DFT results

We ran r2SCAN on BaMgAu (space group P6̄2m) and found that its volume is 29.5 Å³ per atom.
We ran rev-vdW-DF2 on copper(II) bromide (CuBr₂) (space group C2/m) and found that its volume is 24.7 Å³ per atom. Measurements on it find a volume of 25.58 Å³/atom (293 K, diffraction).
When Cd8MgSnS2Te4Se4 (space group P2/m) is calculated with r2SCAN, the volume is 24.7 Å³ per atom.
When Ti2ZrCo3 (space group P4/mmm) is calculated with PBEsol, the volume is 13.5 Å³ per atom.
We ran MACE-MPA-0 (machine-learned potential) on Ni4Cu2Ag2InSn3 (space group Imm2) and found that its volume is 17.9 Å³ per atom.
We ran r2SCAN on PtPd₈ (space group I4/mmm) and found that its volume is 14.9 Å³ per atom.
When Ti₃Ni₄Ge₂Sn₂ (space group Immm) is calculated with PBEsol, the volume is 15.0 Å³ per atom.
When Zr₂RhCo (space group Cmcm) is calculated with HSE06, the volume is 17.1 Å³ per atom.
We ran HSE06 on BaSrO₄ (space group Cmmm) and found that its volume is 15.4 Å³ per atom.
We ran vdW-DF-C09 on Sr₂CuSO₂ (space group Immm) and found that its volume is 17.5 Å³ per atom.
When Sc₃Ir₂Zn (space group P4/mmm) is calculated with r2SCAN+D3(BJ)-ATM, the volume is 17.0 Å³ per atom.
We ran HSE06 on Ga₃PAs₂ (space group Cmc2₁) and found that its volume is 22.1 Å³ per atom.
When ScAl₃N₄ (space group P4̄3m) is calculated with HSE06, the volume is 11.3 Å³ per atom.
We ran r2SCAN on BaSb (space group P-1) and found that its volume is 40.3 Å³ per atom.
When Ni₄Zn₃Ge (space group I4/mmm) is calculated with r2SCAN, the volume is 11.7 Å³ per atom.
We ran HSE06 on FeCo₂Ni₅ (space group Cmmm) and found that its volume is 11.3 Å³ per atom.
We ran PBEsol on ScPtSn (space group P6₃mc) and found that its volume is 19.5 Å³ per atom. Measurements on ScPtSn (P-62c) find a volume of 19.13 Å³/atom (diffraction).
We ran PBEsol on In₃GaP₄ (space group I4̄2m) and found that its volume is 24.0 Å³ per atom.
When Ag₄SiGeTe₆ (space group Cm) is calculated with HSE06, the volume is 31.1 Å³ per atom.
When Ca₂AgC (space group Cmcm) is calculated with PET-MAD-S 1.6 (machine-learned potential), the volume is 21.7 Å³ per atom.
We ran r2SCAN on Fr₂NiHF₃ (space group Fmm2) and found that its volume is 24.7 Å³ per atom.
We ran r2SCAN on NiAs-type vanadium monosulfide and found that its volume is 13.2 Å³ per atom. In experiments on it, the volume is 14.21 Å³/atom (diffraction).
We ran HSE06 on CaTl₂PbBr₆ (space group R3) and found that its volume is 37.8 Å³ per atom.
We ran MACE-MPA-0 (machine-learned potential) on LaInZnTe₃ (space group P2₁/m) and found that its volume is 36.6 Å³ per atom.